Calculated properties

Calculations on rhombohedral Ca₂Co₃Au in R-3m with DFT (LDA) yield a ΔHf of -0.13 eV/atom.

Calculations on triclinic Be₂Ge₂PBi₂As in P1 with DFT (PBEsol) yield a ΔHf of 0.05 eV/atom.

Calculations on rhombohedral Lu₂In₂GaN₅ in R-3m with optB88-vdW yield a ΔHf of -0.79 eV/atom.

With DFT (PBEsol), we obtain for MgBePN3 in Cm a ΔHf of -1.00 eV/atom.

Calculations on trigonal NbMoSSe₃ in P3m1 with DFT (LDA) (remark: doubtful: it includes the strain energy of another functional's geometry) yield a ΔHf of -0.88 eV/atom.

Calculations on SrAuLiSi2 in I-4m2 with TM yield a ΔHf of -0.49 eV/atom.

With hybrid DFT (HSE06), we obtain for trigonal Al₂WO₆ in P-31m a ΔHf of -2.63 eV/atom.

With DFT (PBEsol), we obtain for monoclinic ordered Sn₀.₂₅Ge₀.₇₅Se₂ in C2 a ΔHf of -0.23 eV/atom.

With PET-OMAD-S (machine-learned potential), we obtain for orthorhombic WMo₂ in Fmmm a ΔHf of 0.00 eV/atom.

With rMS-RPBEl, we obtain for cubic Co₇Al in Fm-3m a ΔHf of -0.14 eV/atom.

With DFT (r2SCAN), we obtain for monoclinic NaSiH in P2₁/m a ΔHf of -0.10 eV/atom.

Calculations on tetragonal Rb₂KPdF₆ in I4/m with vdW-DF3-opt1 yield a ΔHf of -2.34 eV/atom.

With DFT (r2SCAN), we obtain for monoclinic Ba₂LaAsO₆ in C2/m a ΔHf of -2.77 eV/atom.

With vdW-DF3-opt2, we obtain for orthorhombic GaAl₂As₃ in C222 a ΔHf of -0.43 eV/atom.

With DFT (r2SCAN), we obtain for monoclinic Y₂InSbTe₆ in Cm (remark: doubtful: it includes the strain energy of another functional's geometry) a ΔHf of -0.95 eV/atom.

With N12, we obtain for LiZnAs in P4/nmm a ΔHf of -0.38 eV/atom.

With PET-OMAD-S (machine-learned potential), we obtain for Hf2ZrTiSi2 in Fmm2 a ΔHf of -0.77 eV/atom.

Calculations on MgSiO3 in R3c with BLYP+D3(BJ) (remark: doubtful: it includes the strain energy of another functional's geometry) yield a ΔHf of -2.94 eV/atom. In the lab, MgSiO3 (enstatite, Pbca) shows a formation enthalpy of -1545.6 kJ/mol (298 K, assessed for consistency with phase equilibria).

With WC, we obtain for tetragonal ordered Cd₀.₇₅Zn₀.₂₅Se in I-42m (remark: doubtful: it includes the strain energy of another functional's geometry) a ΔHf of -0.58 eV/atom.

Calculations on Ti6PtPd in Pm-3 with DFT (PBEsol) yield a ΔHf of -0.53 eV/atom.

With mBEEF, we obtain for tetragonal Sr₂ScAg₃ in P4/mmm a ΔHf of -0.29 eV/atom.

Calculations on tetragonal Sc₆AlN₇ in I4/mmm with hybrid DFT (HSE06) yield a ΔHf of -1.93 eV/atom.

Calculations on rhombohedral NaInS₂ in R-3m with hybrid DFT (HSE06) (remark: doubtful: it includes the strain energy of another functional's geometry) yield a ΔHf of -0.98 eV/atom.

With WC, we obtain for tetragonal Ba₃GaO₅ in I4/mcm (remark: doubtful: it includes the strain energy of another functional's geometry) a ΔHf of -2.47 eV/atom.

With r2SCAN+rVV10, we obtain for GeGa2Te4 in R-3m a ΔHf of -0.17 eV/atom.

Calculations on Ca2Mn4PbGe3 in Amm2 with DFT (LDA) (remark: doubtful: it includes the strain energy of another functional's geometry) yield a ΔHf of -0.16 eV/atom.

With mBEEF, we obtain for cubic Pd₃In in Pm-3m a ΔHf of -0.47 eV/atom. When Pd3In (I4/mmm) is measured, the formation enthalpy is -212.6 kJ/mol, or -0.5509 eV/atom (powder, 320 K, liquid-tin solution calorimetry).

With MACE-MPA-0 (machine-learned potential), we obtain for cubic ZrTaMo₂ in Fm-3m a ΔHf of -0.04 eV/atom.

With DFT (r2SCAN), we obtain for orthorhombic B₆NP₅ in Pmm2 a ΔHf of -0.40 eV/atom.

With PET-MAD-S 1.6 (machine-learned potential), we obtain for trigonal TiSSe in P-3m1 (remark: doubtful: it includes the strain energy of another functional's geometry) a ΔHf of -1.42 eV/atom.

With DFT (PBEsol), we obtain for rhombohedral InAl₃BSb₅ in R3m a ΔHf of 0.13 eV/atom.

With DFT (PBEsol), we obtain for Sr2Nb2O7 in Cmc21 a ΔHf of -3.01 eV/atom.